Calculated properties

r2SCAN+SOC run on SrGa2P2 (space group R-3m) finished: conduction-band effective mass = 0.35 m_e
DFT (r2SCAN) run on ZnSiN2 (space group R3m) finished: lattice parameter a = 3.055 Å, c-axis lattice parameter = 15.56 Å, calculated density = 4.811 g/cc, mean nearest-neighbour (NN) spacing = 1.775 Å, minimum distance from Zn to its nearest neighbors = 1.936 Å, longest Zn bond length in the first coordination shell = 2.109 Å
r2SCAN+rVV10 run on Cu1 Rh1 Zr4 (space group Cmmm) finished: near-Fermi-level density of states (DOS, window half-width ≈ 0.2 eV) = 0.524 states/eV per atom
hybrid DFT (HSE06) run on ordered In₀.₂Al₀.₈Sb (space group I4̄m2), -2.4% biaxial strain in the (001) plane, other dimensions held finished: theoretical min. direct gap = 1.676 eV
DFT (r2SCAN) run on delafossite CuAlO₂ (space group R3̄m) finished: lattice parameter a = 2.843 Å, c-axis lattice parameter = 16.97 Å, calculated density = 5.137 g/cc, mean nearest-neighbour (NN) spacing = 1.875 Å, average bond length from Al to its 6 closest atoms = 1.903 Å; vs experiment: a = 2.861, c = 16.974 Å (powder X-ray diffraction), density = 5.104 g/cm³ (rhombohedral, X-ray)
DFT (r2SCAN) run on K2NiF4-type Ba₂ZrO₄, -3% biaxial strain in the (001) plane finished: mean atomic volume = 16.3 Å³ per atom; vs experiment: unstrained Ba2ZrO4 (I4/mmm): volume = 17.16 Å³/atom (diffraction)
RS-DDH run on Bi1 I1 Se1 (space group C2/m) finished: theoretical E_gap = 1.90 eV; vs experiment: Bi1 I1 Se1 (Pnma): optical gap = 1.3 eV (light polarised E parallel to c)
HISS run on Au4 Ti1 (space group I4/m) finished: theoretical E_gap = 0.00 eV
r2SCAN+rVV10 run on Co2 Si4 V1 W1 Zr2 (space group C222) finished: net spin moment = 0.48 μB per atom
DSH run on LiCuGa2Se4 (space group I-42m), -0.5% uniaxial strain along [100] finished: theoretical min. direct gap = 2.161 eV
evGW0@r2SCAN run on Cd1 Mg1 O7 Zn5 (space group Cm) finished: theoretical E_gap = 2.49 eV
hybrid DFT (HSE06) run on Se1 Zn1 (space group R3m), on the lattice of ZnS finished: theoretical min. direct gap = 3.203 eV; vs experiment: unstrained Se1 Zn1 (F-43m): band gap = 2.8 eV (0 K)